Simulation summary

- fluorite-type MgF2 (Fm-3m): G0W0+BSE exciton binding energy (lowest direct state) 1.387 eV, E_opt (first bright exciton) 10.14 eV, 589 nm refractive index with excitonic contributions included 1.425; vs experiment: MgF2 (P42/mnm): refractive index 1.39 (at 500 nm, wavelength approximate)
- HfSnGe2O8 (C2/m): PBEsol εs 17.2
- BaMgAlSn2 (I-4m2), +0.75% shear strain between [001] and [100]: HSE06 calculated energy gap 0.00 eV
- ZrWIr6 (P4/mmm): mBEEF ΔEf -0.60 eV/atom
- Na2SiP2 (Ibam): PBEsol (remark: doubtful) relative permittivity εr (electronic contribution, averaged over directions) 6.983, long-wavelength refractive index n∞ averaged over polarisation directions 2.643
- ordered LuTa0.5Nb0.5O4 (I-4): r2SCAN hole eff. mass (directional harmonic avg.) 2.045 mₑ, highest Gamma-point phonon wavenumber of the calculated cell 816.1 cm⁻¹
- Mg-Rh-Pt-Al compound MgRhPtAl (F-43m): PET-OMat-S (machine-learned potential) bulk modulus B0 155 GPa
- AuO2F6 (P-1), external pressure of 3 GPa: vdW-DF-C09 V/N 11.5 Å³/atom; vs experiment: AuO2F6 (P-1) at ambient pressure: volume 13.06 Å³/atom (diffraction)
- K2N2Cl (C2/m): PBEsol electronic DOS in a window of about ±0.4 eV centered on the Fermi energy 0.485 states/eV per atom
- cobalt silicide (Co2Si) (Fm-3m): MACE-MPA-0 (machine-learned potential) lowest optical-branch frequency at the BZ center (negative for an imaginary mode) 234.3 cm⁻¹
- ordered Sn0.125Ge0.875 (I-42m): HISS V/N 19.4 Å³/atom
- RbNaTeBr4Cl2 (C2): rSCAN CBM effective mass 1.64 mₑ
- lithium molybdenum bromide (Li2MoBr6) (R-3): HSE06 (remark: doubtful: it includes the strain energy of another functional's geometry) ΔEf -1.16 eV/atom
- BaSnS2 (P21/m): WC calculated Eg (direct) 0.817 eV; vs experiment: BaSnS2 (monoclinic, P21/c): band gap 2.4 eV
- chalcopyrite LiGaSe2: HSE06 bulk modulus B0 39 GPa
- CuAgB2S4 (I-4): PBEsol CBM effective mass 0.58 mₑ